Computed values

| compound | symmetry | system | theory | remark | result | experimental value |
|---|---|---|---|---|---|---|
| Ag2TlInS4 | I-4 | - | M06-SX | - | cell volume per atom 25.2 A^3/atom | - |
| BaTeO4 | P21/c | H substituting for O (site 3 of 4), 1 in 32 | r2SCAN+D3(BJ)-ATM | doubtful | calculated largest gap near E_F 1.348 eV | - |
| WNi2 | P6/mmm | - | DFT (PBEsol) | - | formation energy from the elements -0.08 eV atom⁻¹ | - |
| monoclinic Zr3Pd2Zn7 | C2/m, No. 12 | - | optB88-vdW | - | DOS within ~0.4 eV of E_F 0.834 states/eV per atom | - |
| monoclinic Au2InSbO4 | P2/m, No. 10 | - | DFT (r2SCAN) | - | calculated bandgap energy 1.22 eV | - |
| monoclinic Fe2Ir4Pt3 | C2/m, No. 12 | - | DFT (PBEsol) | not the ground state | cell parameter a 8.450 angstrom; unit-cell edge length b 3.840 angstrom; c 8.068 angstrom; crystal density 19.54 g cm⁻³; mean nearest-neighbour (NN) spacing 2.643 angstrom; cell angle beta (conventional cell) 107.9 degrees | - |
| KScO2 | P63/mmc | (11-20) surface, 4.8 Å film | DFT (r2SCAN) | - | surface energy per unit area 1.26 J/m2 | - |
| orthorhombic SiSe2 | - | - | HSE06+D3 | doubtful: it relaxed to a cell whose proportions differ from the given one's by over 8% | cell volume per atom 30.0 A^3/atom | volume = 28.28 Å³/atom (diffraction) |
| tetragonal TiPd6In | P4/mmm, No. 123 | neutral palladium vacancy (next to 2 In, 8 Pd and 2 Ti), 32-site supercell | DFT (r2SCAN) | - | mean outward displacement of first-shell atoms from the defect site -0.046 angstrom; maximum atomic displacement in the host lattice 0.141 angstrom | - |
| tetragonal YTi2Rh2 | I4/mmm, No. 139 | neutral titanium on the rhodium site, 25-atom supercell, referenced to the pure elements | DFT (r2SCAN) | - | E_f 2.79 eV | - |
| orthorhombic NbRu2NiAl2 | Amm2, No. 38 | (010) slab, 6.3 Å thick | DFT (PBEsol) | - | DOS within ~0.2 eV of E_F 0.722 states/eV per atom | - |
| TaW2S4Se2 | Cm | sheet, 2 layers | DFT-LDA | - | DOS within ~0.2 eV of E_F 0.358 states/eV per atom | - |
| LaAu2In2 | I4/mmm | (100) surface, 4.4 Å film | DFT (PBEsol) | - | surface energy per unit area 0.98 J/m2 | - |
| orthorhombic Ni5Al | Cmmm, No. 65 | gold incorporated on the nickel sublattice (site 2 of 3), 1 of 30 replaced | DFT (PBEsol) | - | DOS within ~0.4 eV of E_F 1.210 states/eV per atom; spin polarization P close to the Fermi level -23.24 %; net spin magnetisation per cell 6.536 μ_B; maximum spin magnetic moment on a single atom 0.273 μ_B | - |
| hexagonal SrMg6Au4 | P-6m2, No. 187 | neutral magnesium vacancy (11-fold site), 33-site supercell | PBEsol+D3(BJ) | - | DOS within ~0.4 eV of E_F 0.421 states/eV per atom | - |
| tetragonal La2Pd3AuSb4 | P-4m2, No. 115 | neutral gold on the lanthanum site, 30-site supercell | rMS-RPBEl | - | DOS within ~0.4 eV of E_F 0.369 states/eV per atom | - |
| hexagonal Fe3As | P6_3/mmc, No. 194 | (0001) slab, 8.4 Å thick | DFT (r2SCAN) | - | electron work function 4.44 eV | - |
| tetragonal ZrVSb | I4/mmm, No. 139 | (100) slab, 8.0 Å thick | PBEsol+DMFT | - | max. long-lived d moment (PM state) 1.029 μ_B; largest instantaneous d-shell moment m_inst 2.256 μ_B; quasiparticle mass enhancement 1/Z 1.553 | - |
| rhombohedral LiBa5Nb4O15 | R-3m, No. 166 | neutral oxygen vacancy (site 2 of 3), 25-atom supercell, referenced to the pure elements | DFT (r2SCAN) | - | E_f 5.94 eV | - |
| tetragonal GeTe2 | I-42d, No. 122 | - | hybrid DFT (HSE06) | - | calculated bandgap energy 0.31 eV | GeTe2 (amorphous): optical gap = 0.85 eV (film, as-deposited by vacuum evaporation, Tauc plot) |
| ZrCo2Ni4 | - | (101)-oriented film, around 11 Å in thickness, indices relative to the ordered structure's axes, outermost Ni exchanged for Au | DFT (PBEsol) | - | DOS within ~0.2 eV of E_F 0.955 states/eV per atom; spin polarization P close to the Fermi level -43.53 %; maximum spin magnetic moment on a single atom 1.576 μ_B | - |
| monoclinic BiSBr | P2_1/m, No. 11 | ultrathin sheet, 3 ML | HISS | - | CBM effective mass 0.27 m0 | - |
| trigonal Zr6SnBi2 | P31m, No. 157 | neutral zirconium vacancy (4-fold site), 27-site supercell | DFT (PBEsol) | - | DOS within ~0.4 eV of E_F 0.744 states/eV per atom | - |
| Ti5ZnAl2 | C2/m | Pb substituting for Al, 1 in 8 | DFT (r2SCAN) | - | cell parameter a 5.620 angstrom; unit-cell edge length b 5.619 angstrom; c 8.737 angstrom; average distance from the dopant site to its 12 nearest neighbors 2.923 angstrom; atomic volume change ΔΩ/Ω_0 1.793 % | - |